Within PBEsol, PdAg2ZnAl4 (Amm2) (+1.6% biaxial strain in the (010) plane) is found to have an atomic volume of 15.9 Å³ per atom.
vacancy-ordered double perovskite cesium tellurium iodide was studied in PBEsol, where its lattice parameter along the a axis equals 11.61 Å, its crystallographic density D_x equals 4.903 g/cm³, its ⟨d_NN⟩ equals 3.193 Å, its shortest center-to-vertex distance in the Cs coordination polyhedron equals 4.104 Å and its maximum distance from Cs to its first-shell neighbors equals 4.104 Å. As measured, it has a = 11.709 Å (300 K, time-of-flight neutron powder diffraction) and a density of 4.7 g/cm³ (cubic).
Bi1 In1 (P4/mmm, #123) was studied in PBE (remark: doubtful), where its ⟨v_F⟩ equals 9.274 10⁵ m/s.
O6 Pb2 Re1 W1 (Fm-3m, #225) was studied in PBEsol, where its magnetic moment equals 0.03 Bohr magnetons per atom.
Ge4 Li1 Rb3 (Pnma, #62) was studied in PBE+D3(BJ), where its E_form equals -0.26 eV/atom.
Within r²SCAN, anatase TiO2 (I41/amd) (remark: doubtful: it includes the strain energy of another functional's geometry) is found to have a ΔE (vs. Pbcn phase) of -7.81 meV atom⁻¹.
Within PBE, C2 In1 V1 (P3m1, #156) (P3m1 order with 10% unlike pairs) (remark: doubtful: a label or description may not fit the structure that was computed) is found to have a density of states within about 0.4 eV of the Fermi energy of 0.561 states/eV per atom and a relative energy vs. the P3m1 ordering with 20% heteroatomic pairs of 13.39 meV atom⁻¹.
Al1 La2 O6 Ru1 (P4/mmm, #123) was studied in SevenNet-0 (machine-learned potential), where its elastic constant C44 equals 43.13 GPa, its Poisson's ratio ν_H in the Hill approximation equals 0.366, its polycrystalline longitudinal sound velocity equals 6.177 km/s, its transverse elastic wave velocity in the polycrystal equals 2.841 km/s and its Θ_D (elastic) equals 417.5 K.
Ge2 Sb1 Se5 Y1 (P3m1, #156) was studied in HSE06, where its calculated electronic band gap equals 1.02 eV.
Within PBEsol, Mg1 O4 Zn3 (P3m1, #156) (-1.2% biaxial strain in the (0001) plane) (remark: doubtful: the differences between the cells may be largely numerical noise or rounding) is found to have a directional harmonic mean hole mass ⟨1/m_h*⟩⁻¹ of 0.715 m0.
Ni4 Ru1 W10 (P4_2/mnm, #136) was studied in PBE, where its E_form equals 0.05 eV/atom.
trigonal GST-147 (+1.2% biaxial strain in the (0001) plane) was studied in rVV10 (remark: doubtful: the gap is so narrow that the bands may be crossed or inverted), where its calculated electronic band gap equals 0.10 eV. In experiments on GeSb4Te7 (amorphous), the optical gap is 0.5 eV (film, optical transmission).